DFT results

Crystal	Symmetry	Method	Volume [Å³/atom]	measured
Nb5Mo4Co	P4/mmm	r²SCAN	16	-
NbTa₂Ti₈	C2/m	r²SCAN	18	-
Ir₄ScTi₃	P4/mmm	r²SCAN	15	-
Au₃MgSc₂	P4/mmm	r²SCAN	19	-
Cs₃Se₈UY₃	R3̄m	r²SCAN+rVV10	34	-
Bi₂InRb₃	Ibam	r²SCAN+rVV10	45	-
AgCa₃Rh	Fmmm	r²SCAN	26	-
Co₃GeY₂	P6₃/mmc	r²SCAN	16	-
Au₂In₅Ti₄	P2/m	r²SCAN	20	-
Ir₈Nb	I4/mmm	r²SCAN	15	-
RaInSb	Pnma	r²SCAN+rVV10	38	-
Ag₂Au₃Zn₆	Cmmm	r²SCAN	16	-
CsN₉Sr	C2/c	r²SCAN	17	-
In₄Mg₃Pd₄	Immm	r²SCAN	19	-
B₃Ca₄O₁₀Yb	Cm	r²SCAN	12	-
Pd6PtAu2	C2/m	r²SCAN	16	-
Mg₂O₆TaV	P2₁/m	r²SCAN+U	10	-
ScAu2Sn	Fm-3m	r²SCAN	20	-
Co₃Pd₅	Cmmm	r²SCAN	14	-
BaMg6	Pnma	r²SCAN	28	-
Fe2ZnC	R-3m	r²SCAN	11	-
C₃₀H₂₈N₆NiO₄S₂	P1̄	r²SCAN+rVV10	10	-
Cl₂IIn₃	I4/mmm	r²SCAN+rVV10	35	-
Y2Co2In	Cmmm	r²SCAN	21	-
Ge₃Sc₂Zn₂	C2/m	r²SCAN	18	-
C₆H₁₂BO₄N₂Br	P1	r²SCAN+rVV10	10	volume = 10.85 Å³/atom (293 K, diffraction)
Ba2Mg3InGe4	P-4m2	r²SCAN	25	-
LaPd₄Zn₈	I4/mmm	r²SCAN	16	-
In₂NSr₆	Fm3̄m	r²SCAN	34	-
Br₄InV	C2/m	r²SCAN+U+rVV10	29	-
N₂Pa₂Po	I4/mmm	r²SCAN	20	-
Co₁₂CrV₃	P4/mmm	r²SCAN	11	-